First-principles data

* bcc Hg: WC density of states within about 0.2 eV of the Fermi level 0.194 states/eV per atom, mean Fermi velocity 9.287 10⁵ m/s
* chalcopyrite CuInSe$_2$, Ti substituting for In, dopant: Ti, 10%: PBEsol lattice constant a 5.739 Å, lattice constant c 11.60 Å, mean distance from the doped site to its 4 nearest neighbours 2.459 Å, change in volume per atom -0.802 %
* HfZrN2 (P-6m2), (11-20) surface, 6.3 Å film: PBEsol density of states within about 0.2 eV of the Fermi level 0.563 states/eV per atom
* Pt$_3$PdSi$_4$ (Pm), neutral vacant Pt site (site 1 of 3), supercell size: 32 atoms, reference: pure elements: r2SCAN (remark: doubtful: it includes the strain energy of another functional's geometry) formation energy 1.67 eV
* In$_3$PAs$_2$ (C222$_1$): HSEsol calculated band gap 0.69 eV [measured: In3PAs2 (alloy, F-43m): band gap 0.7 eV (0 K, transmission edge and photoluminescence)]
* CsAlH4 (Pnma), Ge substituting for Al, 1 in 4: PBE lattice constant a 10.27 Å, lattice constant b 5.851 Å, lattice constant c 8.119 Å, mean distance from the doped site to its 4 nearest neighbours 1.657 Å, change in volume per atom -0.786 %
* HfTiSi$_2$ (P2$_1$/m), (010) face, 5.5 Å thick film: PBE density of states within about 0.2 eV of the Fermi level 0.502 states/eV per atom
* wurtzite ZnSe (P6$_3$mc): PBE+D3(BJ) volume 23.3 Å³ per atom [measured: volume 22.39 Å³/atom (diffraction)]